Simulation summary

We ran DFT-PBE on FeHfO₆Sr₂ (space group Fm3̄m) (remark: doubtful: it includes the strain energy of another functional's geometry) and found that its formation energy is -2.63 eV per atom.
We ran DFT-PBEsol on Si₂Th₃ (space group P4/mbm) (-2% isotropic strain within the (100) plane) and found that its lowest optical phonon at the zone centre (negative if imaginary) is 65.37 cm⁻¹.
When O₆Si₂Zr (space group C2) (+3.6% [010] uniaxial strain) is calculated with DFT-PBEsol, the volume is 16.2 Å³ per atom.
We ran DFT-PBEsol on Ag3Sn (space group Fm-3m) and found that its calculated band gap is 0.00 eV. Experiment gives Ag3Sn (Pmmn) a band gap of 0 eV (a metal, no gap).
When Au2PdAg (space group F-43m) is calculated with DFT-PBEsol (remark: without LO-TO splitting), the highest zone-center phonon frequency is 172 cm⁻¹.
When ordered FeZn₂Ge₀.₅Si₀.₅ (space group P3̄m1) is calculated with DFT-PBE, the largest spin moment on one atom is 2.250 μB.
When CuIr₄Pd (space group P4/mmm) is calculated with DFT-PBE, the density is 15.24 g/cm³, the mean distance to the nearest neighbour is 2.590 Å, the lattice constant a is 3.609 Å, the lattice constant c is 7.852 Å and the mean distance from the Ir site to its 10 nearest neighbours is 2.809 Å.
When a free-standing 2D crystal of Nb₂PdS₃Se₃ is calculated with DFT-r2SCAN (remark: doubtful), the work function is 5.50 eV.
We ran DFT-PBE on WC-type VN (space group P-6m2) and found that its formation energy is -1.19 eV per atom. Experiment gives VN (B1, Fm-3m) a formation enthalpy of -217.3 kJ/mol.
When GeSn₂ (space group I4̄m2) is calculated with GFN1-xTB (tight binding), the lowest optical phonon at the zone centre (negative if imaginary) is 24.21 cm⁻¹.
When Al₂LuO₆Y (space group P4/mmm) is calculated with DFT-r2SCAN, the calculated band gap is 3.50 eV.
When AlBiFe2O6 (space group R3) (-3% uniaxial strain along [0001]) is calculated with DFT-PBEsol, the hole mass (harmonic mean over directions) is 1.639 m_e, the largest spin moment on one atom is 3.617 μB, the energy relative to the unstrained cell is 5.034 meV/atom and the uniaxial stress, positive in tension is -4.817 GPa.
When L12 Pt3In (space group Pm-3m) is calculated with PET-MAD-S 1.6 (machine-learned potential), the longitudinal speed of sound in a polycrystal is 3.832 km/s, the transverse speed of sound in a polycrystal is 1.886 km/s and the elastic Debye temperature is 249.2 K. In the lab, it shows a Debye temperature of 272 K (Cu3Au type, calorimetric, extrapolated to 0 K).
When Ni₃Sn₄ (space group C2/m) (+1.6% isotropic strain within the (010) plane) is calculated with DFT-PBE, the density of states within about 0.2 eV of the Fermi level is 0.460 states/eV per atom, the energy relative to the unstrained cell is 3.960 meV/atom and the mean in-plane stress, positive in tension is 2.044 GPa.
We ran DFT (LDA) on InGaSSe (space group R3m) and found that its hole mass (harmonic mean over directions) is 0.221 m_e.
We ran GW (G0W0 from PBE) on zinc-blende AsGa (space group F4̄3m) (under biaxial strain of -2.4% in the (001) plane, other dimensions fixed) and found that its calculated band gap is 0.96 eV. In the lab, unstrained AsGa (sphalerite, F-43m) shows a band gap of 1.43 eV (at Γ).
When NbO₆Pb₂Zr (space group P4/mmm) (+3% [001] uniaxial strain, lateral dimensions fixed) is calculated with TPSS, the density of states within about 0.2 eV of the Fermi level is 0.352 states/eV per atom, the energy relative to the unstrained cell is 10.95 meV/atom and the uniaxial stress, positive in tension is 8.244 GPa.
When L1₂-ordered AgPt₃ (+0.5% isotropic strain within the (110) plane) is calculated with EAM (force field), the volume is 15.1 Å³ per atom. When unstrained AgPt3 (Pm-3m) is measured, the volume is 14.83 Å³/atom (diffraction).
When ordered LiTa₀.₅Nb₀.₅O₃ (space group C2) is calculated with DFT-PBE (remark: doubtful: it includes the strain energy of another functional's geometry), the formation energy is -2.59 eV per atom.
When CdZnS2 (space group Pm) (-0.75% biaxial strain in the (001) plane) is calculated with PBE+D3(BJ), the hole mass (harmonic mean over directions) is 0.381 m_e.
We ran PBE+D3(BJ) on 4H-SiC (space group P63mc) (+1% uniaxial strain along [0001]) and found that its lowest optical phonon at the zone centre (negative if imaginary) is 190.8 cm⁻¹ and its mean electronic relative permittivity is 7.098. Measurements on unstrained SiC (4H, P63mc) find an electronic permittivity of 6.56 (in the basal plane).
We ran revPBE on CoFe₄Ni₃ (space group P4mm) (under biaxial strain of +2.4% in the (100) plane, other dimensions fixed) and found that its calculated band gap is 0.00 eV.
When Pt₃Sn₂Zn₃ (space group Pm) is calculated with PET-OMat-S (machine-learned potential), the shear modulus (Hill average) is 27.34 GPa, the Young's modulus (Hill average) is 74.59 GPa, the Poisson's ratio (Hill average) is 0.364, the longitudinal speed of sound in a polycrystal is 3.275 km/s, the transverse speed of sound in a polycrystal is 1.514 km/s and the elastic Debye temperature is 194.7 K.
When As₂Bi₃GaIn₄ (space group I4̄m2) is calculated with SevenNet-0 (machine-learned potential), the elastic constant C44 is 16.01 GPa.
When B₂GaN₃ (space group Imm2) is calculated with PET-OMAD-S (machine-learned potential), the elastic Debye temperature is 1129 K.
When BaH₆Hf (space group C2/m) is calculated with RPBE (remark: doubtful: so small a gap may close between the k-points), the calculated band gap is 0.06 eV.
When AgCu₄In (space group P6̄m2) is calculated with MACE-MPA-0 (machine-learned potential) (remark: without LO-TO splitting), the highest zone-center phonon frequency is 203 cm⁻¹.
We ran DFT-PBE on ScGaB2N4 (space group P-42m) and found that its calculated band gap is 2.35 eV.
When Pb3Sn2Se2Te3 (space group I4mm) is calculated with PET-MAD-S 1.6 (machine-learned potential), the lowest optical phonon at the zone centre (negative if imaginary) is -89.04 cm⁻¹.
We ran DFT-PBE on a free-standing 2D crystal of Bi₂Se₃ and found that its electron affinity is 5.11 eV.
We ran DFT (LDA) on ordered TiSi₀.₇₅Ge₀.₂₅ (space group Cmmm) and found that its volume is 14.1 Å³ per atom.
We ran DFT-PBEsol on CuMnO₂ (space group P1̄) (at the lattice parameters of NaMnO₂) (remark: doubtful: the cells may differ in a second way, such as a distortion that only some of them made, so their differences needn't come from the stated change) and found that its largest spin moment on one atom is 3.766 μB. Experiment gives unstrained CuMnO2 (triclinic low-temperature crednerite (C-1 setting), P-1) an ordered moment of 3.03 μB (for Mn, 4 K, neutron powder diffraction).